First-principles data

monoclinic HfO2, (001)-oriented surface, 7.9 Å thick film
functional: r²SCAN+D3(BJ)
electron affinity (EA): 2.8 eV
measured: HfO2 (phase not stated): electron affinity 2.7 eV

C2SiZr in #186, (11-20)-oriented surface, 6.6 Å thick film
functional: revPBE
electron affinity (EA): 2.4 eV

AlAs2In2Sb in #156, (11-20)-oriented surface, 6.5 Å thick film
functional: r2SCAN
electron affinity (EA): 4.5 eV

AsGa2Sb, (11-20) thin film, ~8 Å thick ({110} of the parent cubic lattice), outermost As replaced by P
functional: PBEsol
electron affinity (EA): 4.0 eV

OS2Sb2 in #12, two-dimensional (2D) nanosheet, 1 layer thick
functional: SCAN
electron affinity (EA): 3.4 eV

In2Ga3P2As3 in Imm2, (010) surface, 8.1 Å film
functional: LAK
electron affinity (EA): 3.9 eV

As2Ga3P in #44, (010)-oriented surface, 12.0 Å thick film
functional: PBE
electron affinity (EA): 3.9 eV

beta-N4Si3 in #176, (0001)-oriented surface, 5.8 Å thick film
functional: RPBE
electron affinity (EA): 3.6 eV
measured: N4Si3 (amorphous): electron affinity 2.1 eV

Cd2PbS3 in #44, (100)-oriented surface, 8.4 Å thick film
functional: HSE06@PBE
electron affinity (EA): 3.0 eV

rock-salt SrTe, (110)-oriented surface, 7.0 Å thick film
functional: HSE06@PBE
electron affinity (EA): 2.5 eV
measured: SrTe (Fm-3m): electron affinity 2.4 eV (temperature dependence of conductivity and thermionic emission)

AlAs4Ga3 in #8, (010)-oriented surface, 4.1 Å thick film
functional: PBE
electron affinity (EA): 3.7 eV

orthorhombic tridymite (O2Si) in #20, (110)-oriented surface, 4.4 Å thick film
functional: PBEsol
electron affinity (EA): 3.1 eV
measured: O2Si (amorphous): electron affinity 0.9 eV (298 K)